First-principles data

DFT (PBEsol) run on Ge2Pb9C in No. 156 finished: calculated density = 8.266 g/cc, mean NN distance = 2.693 Å, lattice parameter a = 4.486 Å, c-axis length = 23.31 Å, mean first-shell distance at the Pb site = 2.859 Å
PET-OMat-S (machine-learned potential) run on Sr2BN2Br in No. 166, under biaxial strain of -1% in the (0001) plane finished: strain energy = 1.335 meV/atom, avg. in-plane stress (+ = tension) = -0.947 GPa
revTPSS run on ordered Ta0.5Nb0.5N in No. 187 (remark: doubtful: it includes the strain energy of another functional's geometry) finished: E_form = -1.17 eV atom⁻¹
DFT (PBE) run on ordered Si1.5Ge1.5N4 in No. 6, (001) biaxial strain, ε_∥ = +1%, ε_⊥ = 0 finished: computed bandgap = 2.86 eV
PBE+D3(BJ) run on IrPtO4 in P-3m1 finished: density of states N(E) averaged over approximately E_F ± 0.2 eV = 0.445 states/eV per atom, G_Hill = 48.29 GPa, aggregate Young's modulus Y (VRH) = 120.6 GPa, elastic tensor component C11 = 359.2 GPa, elastic tensor component C12 = 108.7 GPa, elastic tensor component C13 = 23.71 GPa
DFT (PBEsol) run on ScNiO3 in P4mm, at 6 GPa finished: mean atomic volume = 10.0 Å³ per atom
DFT (PBEsol) run on PbCo2ZrO6 in No. 123 finished: calculated density = 8.413 g/cc, mean NN distance = 1.990 Å, lattice parameter a = 3.645 Å, c-axis length = 7.612 Å, mean bond length between the Pb site and its 20 nearest neighbours = 2.969 Å
PET-OMat-S (machine-learned potential) run on Cu2Mn2AsSb in No. 99 finished: elastic tensor component C44 = 6.83 GPa
PET-OMat-S (machine-learned potential) run on ordered W0.5Mo0.5O3 in No. 25 finished: mean atomic volume = 14.3 Å³ per atom
vdW-DF-C09 run on MoAl2 in No. 139 finished: mean atomic volume = 15.3 Å³ per atom
PBE+U run on HgMnHfF7 in No. 63 finished: maximum local spin moment = 4.690 μ_B
PBEsol+D3 run on ordered Mg0.5Zn0.5Cl2 in No. 12 (remark: doubtful) finished: reciprocal of the direction-averaged inverse hole effective mass = 1.619 m₀
revTPSS run on AgLi3H8N4 in No. 82, under biaxial strain of -1.5% in the (001) plane finished: electron effective mass m* = 0.52 m₀
DFT (PBE) run on Ni6InAs in No. 123 finished: lowest ω_opt(Γ) (< 0 if imaginary) = 116.8 cm^-1
HSEsol run on spinel CdCr2S4, cell parameters taken from MnCr2S4 finished: maximum local spin moment = 3.100 μ_B [lab value: unstrained CdCr2S4 (normal cubic spinel, Fd-3m): ordered moment = 3 μB (single crystal, for Cr, 2 K, SQUID magnetometry)]
DFT (PBE) run on Ge5Si in No. 156 finished: mean atomic volume = 23.3 Å³ per atom
r2SCAN meta-GGA run on RuFeTe2Se2 in No. 10, under biaxial strain of +1% in the (100) plane (remark: doubtful) finished: strain energy = 2.763 meV/atom, avg. in-plane stress (+ = tension) = 2.274 GPa
r2SCAN meta-GGA run on ordered Sr0.5Ca0.5 in No. 221 finished: E_form = 0.03 eV atom⁻¹
DFT-LDA run on Hf2Zr5N7 in R-3m, -2.25% biaxial strain in the (0001) plane, other dimensions held finished: density of states N(E) averaged over approximately E_F ± 0.4 eV = 0.306 states/eV per atom
MACE-MPA-0 (machine-learned potential) run on B2NP in No. 8, (001) biaxial strain, ε_∥ = +1.5%, ε_⊥ = 0 finished: strain energy = 5.269 meV/atom, avg. in-plane stress (+ = tension) = 6.285 GPa
HSE06@PBE run on InTe in No. 160, under biaxial strain of -1.2% in the (0001) plane finished: computed lowest direct bandgap = 0.985 eV [lab value: unstrained InTe (tetragonal TlSe-type, I4/mcm): band gap = 0.4 eV (77 K, scanning tunnelling spectroscopy)]
r2SCAN meta-GGA run on Rh in No. 227 (remark: doubtful) finished: G_Hill = 60.89 GPa, aggregate Young's modulus Y (VRH) = 167.4 GPa, elastic tensor component C11 = 295.0 GPa, elastic tensor component C12 = 186.5 GPa, elastic tensor component C44 = 65.77 GPa, ν_H = 0.375 [lab value: Rh (fcc, Fm-3m): shear modulus = 150 GPa, Young's modulus = 380 GPa (298 K, annealed), Poisson's ratio = 0.26 (293 K)]
DFT-LDA run on Cs2AgYCl6 in No. 225, cell parameters taken from Cs2NaYCl6 finished: electron effective mass m* = 0.36 m₀
DFT (PBEsol) run on Cu3Al in No. 59 finished: mean atomic volume = 12.0 Å³ per atom
GFN1-xTB (tight binding) run on Si2GeN4 in No. 11 finished: electron effective mass m* = 0.98 m₀
MS2 run on ordered AlP0.5As0.5 in No. 160 finished: electron effective mass m* = 0.32 m₀
PBE+D3(BJ) run on ordered MoS1.5Se0.5 in No. 156 finished: mean atomic volume = 17.8 Å³ per atom
LAK run on Co6ZrSiGe5 in No. 183, under biaxial strain of -1.5% in the (0001) plane (remark: doubtful: the average over energy may be far from the value at the Fermi level itself, and can even change the other way) finished: density of states N(E) averaged over approximately E_F ± 0.4 eV = 0.526 states/eV per atom
rSCAN run on MoSeTe, two-dimensional crystal finished: computed lowest direct bandgap = 1.323 eV
r2SCAN meta-GGA run on HfTiGe2Si2 in No. 5, uniaxial [001] strain of -1.6% finished: density of states N(E) averaged over approximately E_F ± 0.2 eV = 0.317 states/eV per atom, strain energy = 4.066 meV/atom, uniaxial tensile stress (negative in compression) = -4.939 GPa
PBE+D3(BJ) run on rock salt LiCl in No. 225, (001) biaxial strain, ε_∥ = +2%, ε_⊥ = 0 (remark: without LO-TO splitting) finished: highest-frequency Γ mode without LO–TO splitting = 231 cm^-1 [lab value: LiCl (Fm-3m): highest zone-centre phonon = 201 cm⁻¹ (film, far-infrared transmission)]
SCC-DFTB (tight binding) run on 2H-Si, +1% strain along [1-100], no Poisson relaxation finished: strain energy = 1.167 meV/atom, uniaxial tensile stress (negative in compression) = 1.824 GPa